Calculated properties

When rocksalt cesium hydride is calculated with PBEsol, the directionally averaged hole effective mass (harmonic mean) is 0.615 m0, the shear modulus (VRH average) is 7.54 GPa, the VRH-averaged elastic modulus E is 18.17 GPa, the elastic stiffness coefficient c11 is 26.52 GPa and the elastic stiffness coefficient c12 is 2.12 GPa.
We ran PBEsol on rutile tin dioxide (space group #136) (+0.75% biaxial strain in the (001) plane) and found that its directionally averaged hole effective mass (harmonic mean) is 1.413 m0, its shear modulus (VRH average) is 87.30 GPa, its VRH-averaged elastic modulus E is 225.8 GPa, its elastic stiffness coefficient c11 is 219.0 GPa and its elastic stiffness coefficient c12 is 148.6 GPa. Experiment gives unstrained SnO2 (P42/mnm) a shear modulus of 101.8 GPa (single crystal, average of measured elastic constants), a Young's modulus of 263 GPa (298 K), a C11 of 262 GPa (single crystal, ultrasonic pulse superposition) and a C12 of 177.2 GPa (single crystal).
We ran RPBE on orthorhombic ordered Si0.75Ge0.25O2 (space group #71) and found that its directionally averaged hole effective mass (harmonic mean) is 1.287 m0.
We ran r2SCAN on beta-silicon carbide (-2.4% uniaxial strain along [110], other dimensions held) and found that its directionally averaged hole effective mass (harmonic mean) is 0.494 m0, its energy relative to the unstrained structure is 10.29 meV per atom and its uniaxial normal stress (compression negative) is -13.59 GPa. In experiments on unstrained SiC (3C, F-43m), the hole mass is 0.45 m_e.
We ran WC on rhombohedral KYO2 (space group #166) and found that its directionally averaged hole effective mass (harmonic mean) is 1.038 m0.
We ran PBEsol on GaAl2N3 (space group I4/mmm) (-2.25% biaxial strain in the (100) plane) (remark: doubtful) and found that its directionally averaged hole effective mass (harmonic mean) is 0.601 m0.
When cubic zinc sulfide (+1.5% uniaxial strain along [001]) is calculated with PBEsol, the directionally averaged hole effective mass (harmonic mean) is 0.372 m0, the energy relative to the unstrained structure is 0.738 meV per atom and the uniaxial normal stress (compression negative) is 0.901 GPa. Measurements on unstrained ZnS (zincblende, F-43m) find a hole mass of 0.59 m_e (300 K).
When antifluorite lithium selenide is calculated with RPBE, the directionally averaged hole effective mass (harmonic mean) is 0.592 m0.
We ran mBJ on cubic lithium iodide (space group #225) (+0.75% biaxial strain in the (001) plane) and found that its directionally averaged hole effective mass (harmonic mean) is 0.794 m0.
When cubic magnesium oxide (space group #225) is calculated with revPBE+D3(BJ), the directionally averaged hole effective mass (harmonic mean) is 0.861 m0.
When O3-NaRhO2 (space group R-3m) (-4.5% biaxial strain in the (0001) plane) is calculated with WC (remark: doubtful), the directionally averaged hole effective mass (harmonic mean) is 2.798 m0.
When tetragonal KInTe2 (space group #140) (on the lattice of TlInTe2) is calculated with r²SCAN+rVV10, the directionally averaged hole effective mass (harmonic mean) is 0.562 m0.
We ran r2SCAN on 3C-gallium phosphide and found that its directionally averaged hole effective mass (harmonic mean) is 0.225 m0. In the lab, GaP (F-43m) shows a hole mass of 0.67 m_e (300 K).
When hexagonal diamond silicon is calculated with WC, the directionally averaged hole effective mass (harmonic mean) is 0.263 m0. When Si (phase not stated) is measured, the hole mass is 0.16 m_e (lowest hole mass).
We ran LDA on fluorite calcium fluoride (at 10 GPa) and found that its directionally averaged hole effective mass (harmonic mean) is 1.741 m0.
We ran PBEsol on tetragonal lithium cyanamide (space group #139) (at 3 GPa) and found that its directionally averaged hole effective mass (harmonic mean) is 1.058 m0, its shear modulus (VRH average) is 10.62 GPa, its VRH-averaged elastic modulus E is 30.20 GPa, its elastic stiffness coefficient c11 is 71.70 GPa and its elastic stiffness coefficient c12 is 44.77 GPa.
We ran PBEsol on rhombohedral ordered Na0.5Li0.5CoO2 (space group #166) (1 + 1 superlattice) and found that its directionally averaged hole effective mass (harmonic mean) is 3.689 m0, its shear modulus (VRH average) is 90.72 GPa, its VRH-averaged elastic modulus E is 227.8 GPa, its elastic stiffness coefficient c11 is 346.7 GPa, its elastic stiffness coefficient c12 is 105.6 GPa and its elastic stiffness coefficient c13 is 75.77 GPa.
When rhombohedral ordered Ga0.5Al0.5N (space group #160) is calculated with r²SCAN+D4, the directionally averaged hole effective mass (harmonic mean) is 0.526 m0.
We ran SCAN on cubic SrF2 (space group Fm-3m) (at 10 GPa) (remark: doubtful) and found that its directionally averaged hole effective mass (harmonic mean) is 2.049 m0.
When CdP2O6 (space group P-31m) (on the lattice of CdAs2O6) is calculated with r2SCAN (remark: doubtful), the directionally averaged hole effective mass (harmonic mean) is 1.199 m0.
When Li3As (space group Fm-3m) (on the lattice of Li3Sb) is calculated with revPBE+D3(BJ)+SOC, the directionally averaged hole effective mass (harmonic mean) is 0.315 m0.
We ran r2SCAN on beta-cristobalite silica (space group #122) (-1% uniaxial strain along [001]) and found that its directionally averaged hole effective mass (harmonic mean) is 3.148 m0.
We ran PBE+D3(BJ) on wurtzite zinc oxide (space group #186) (+3.6% biaxial strain in the (0001) plane) and found that its directionally averaged hole effective mass (harmonic mean) is 0.466 m0, its energy relative to the unstrained structure is 17.05 meV per atom and its mean in-plane stress σ∥ (positive = tensile) is 6.309 GPa. Experiment gives unstrained ZnO (wurtzite, P63mc) a hole mass of 0.59 m_e (single value).
We ran PBE+D3 on delafossite silver indium oxide (space group #166) (+1.2% biaxial strain in the (0001) plane) (remark: doubtful) and found that its directionally averaged hole effective mass (harmonic mean) is 1.427 m0.